Simulation summary

α-MgH2 (space group P42/mnm) / PBE / computed lowest direct bandgap: 4.705 eV
In₃GaN₃As (space group P3m1, #156), (112̄0) plane strained biaxially by -1% / PBEsol / average volume per atom: 16.8 A^3/atom
ScIn₃B₂N₆ (space group Cm, #8) / PBEsol / hole effective mass m_h* harmonically averaged over directions: 0.318 m_0
HfZr₂N₃ (space group P3̄m1, #164) / PBEsol / average volume per atom: 11.6 A^3/atom
MnNi₂ (space group P3̄m1, #164) / LDA / c13: 156.0 GPa / c33: 525.1 GPa / c44: 112.9 GPa / Poisson's ratio ν_H in the Hill approximation: 0.310 / polycrystalline longitudinal sound velocity: 6.827 km s⁻¹ / aggregate shear-wave velocity V_S: 3.579 km s⁻¹
SnMo3Te8 (space group Pmm2) / rVV10 / lowest optical-branch frequency at the BZ center (negative for an imaginary mode): -46.83 cm^-1
Al₃As₂Sb (space group I4̄m2, #119) / r2SCAN / cell parameter a: 4.136 Å / c: 17.51 Å / density ρ: 3.908 g/cc / mean nearest-neighbour distance: 2.509 Å
spinel tritin tetranitride (space group Fd3̄m, #227), strained +1.8% in shear between [110] and [001] / PBE / mean nearest-neighbour distance: 2.145 Å / shortest N–neighbor distance in the first coordination shell: 2.113 Å / longest N bond length in the first coordination shell: 2.207 Å
caesium silver bismuth chloride double perovskite (space group Fm3̄m, #225), (111) plane strained biaxially by -3.6% / CHGNet 0.3.0 (machine-learned potential) / average volume per atom: 32.1 A^3/atom [lab value: unstrained Cs2AgBiCl6 (Fm-3m): volume = 31.43 Å³/atom (293 K, diffraction)]
CoNiSi₂ (space group P2₁, #4), uniaxial strain ε = +3% along [001] / r2SCAN / density of states within about 0.2 eV of the Fermi energy: 0.385 states/eV per atom
YScInN₃ (space group I4mm, #107) / PBEsol / E_form: -1.22 eV atom⁻¹
Tl2LaLuS4 (space group C2/m) / MACE-MPA-0 (machine-learned potential) / E_form: -1.50 eV atom⁻¹